Calculated properties

formula; symmetry; case; method; remark; result; measured
CuScF4; R-3m, rhombohedral; -; PW91; doubtful; directionally averaged hole effective mass (harmonic mean) 6.419 m0; -
ZnO; -; -; PET-MAD-S 1.6 (machine-learned potential); -; cell volume per atom 11.8 Å³ per atom; volume 11.90 Å³/atom (293 K, diffraction)
Zn3Mg2O5; Imm2, orthorhombic; under biaxial strain of -1% in the (001) plane; PBEsol; -; cell volume per atom 11.8 Å³ per atom; -
SnCuPd2; P-6m2, hexagonal; -; r2SCAN; -; "density of states within about 0.2 eV of the Fermi energy 0.379 states/eV per atom; mean magnitude of the group velocity on the Fermi surface 6.709 10⁵ m/s"; -
β-SiBr4; -; -; r²SCAN+D3(BJ); -; "lattice parameter a 10.06 Å; unit cell dimension b 6.681 Å; c-axis length 10.17 Å; density 3.455 g/cc; average distance from each atom to its closest neighbor 2.194 Å; β (conventional cell) 102.2 degrees"; "a = 10.285, b = 6.763, c = 10.377 Å (single crystal, 271 K, single-crystal X-ray diffraction, on the paper's own axes); SiBr4 (phase not stated): density 3.292 g/cm³ (202 K)"
Mg6O5S; P2/m, monoclinic; -; MACE-MPA-0 (machine-learned potential); -; cell volume per atom 10.9 Å³ per atom; -
PdFeCo; I4mm; -; PBE; -; "density of states within about 0.2 eV of the Fermi energy 0.895 states/eV per atom; mean magnitude of the group velocity on the Fermi surface 2.571 10⁵ m/s; spin polarization near E_F -71.66 %; max. atomic spin moment m_s 2.877 Bohr magnetons; Drude plasma energy ħω_p averaged over directions 5.261 eV; Drude plasma frequency for light polarized in the basal plane 5.234 eV"; -
TaFeP2I2; P-6m2, hexagonal; under biaxial strain of -0.8% in the (0001) plane; PBE+D3(BJ); doubtful; strain-induced change in total energy 1.401 meV atom⁻¹; -
Y2Ba3O6; I4/mmm, tetragonal; -; MACE-MPA-0 (machine-learned potential); -; cell volume per atom 19.4 Å³ per atom; -
MoCoGe2; P2_1, monoclinic; -1% [010] uniaxial strain; PBEsol; -; theoretical bandgap energy 0.00 eV; -
WMn3P2As2; Pm, monoclinic; under biaxial strain of +3.6% in the (001) plane; PBEsol; -; net spin moment 0.73 μB per atom; -
Sr3RhCrO6; R-3c; -; r2SCAN; -; max. atomic spin moment m_s 2.880 Bohr magnetons; -
calcite-type VBO3; -; -; PBE; -; "density of states within about 0.2 eV of the Fermi energy 0.431 states/eV per atom; spin polarization near E_F 100 %; max. atomic spin moment m_s 1.596 Bohr magnetons"; -
In2SbAs; P-4m2; +2% biaxial strain in the (001) plane; PBEsol; -; cell volume per atom 31.6 Å³ per atom; -
SiGeO4; Cmmm, orthorhombic; +1.5% [001] uniaxial strain; PBE; without LO-TO splitting; highest Γ-point phonon frequency 842 cm⁻¹; -
cubic TiCaO3; Pm-3m, cubic; P = 1.5 GPa; HSEsol; -; theoretical minimum direct band gap 3.762 eV; TiCaO3 (orthorhombic perovskite, Pnma) at ambient pressure: smallest direct gap 3.5 eV (Gamma-Gamma, approximate)
NaCl-type AgI; -; under biaxial strain of +1.6% in the (001) plane; HSE06@PBE; -; theoretical bandgap energy 1.39 eV; unstrained AgI (phase not stated): band gap 2.8 eV (298 K)
Cu2HfSc; P4/mmm, tetragonal; +1% [100] uniaxial strain; LDA; without LO-TO splitting; highest Γ-point phonon frequency 235 cm⁻¹; -
YLa3O6; Pm, monoclinic; under biaxial strain of -0.5% in the (001) plane; SCAN; -; theoretical minimum direct band gap 4.375 eV; -
GeSb2Te4; R-3m, rhombohedral; under biaxial strain of +2.4% in the (0001) plane; PET-OMat-S (machine-learned potential); -; "strain-induced change in total energy 4.000 meV atom⁻¹; direction-averaged in-plane stress σ_ip (positive for tension) 0.918 GPa"; -
AlIn2Sb3; P3m1, trigonal; -; r2SCAN; -; Debye temperature from elastic constants 228.0 K; -
Y2InN3; I4/mmm; -; PET-OMAD-S (machine-learned potential); -; cell volume per atom 13.8 Å³ per atom; -
Cu2SrAs2; P-3m1, trigonal; under biaxial strain of +2.4% in the (0001) plane; r2SCAN; -; strain perpendicular to the (0001) plane -3.274 %; -
rock-salt LiBr; -; +3.6% [001]/[110] shear strain; HSE06@PBE; -; theoretical bandgap energy 5.90 eV; unstrained LiBr (Fm-3m): band gap 7.6 eV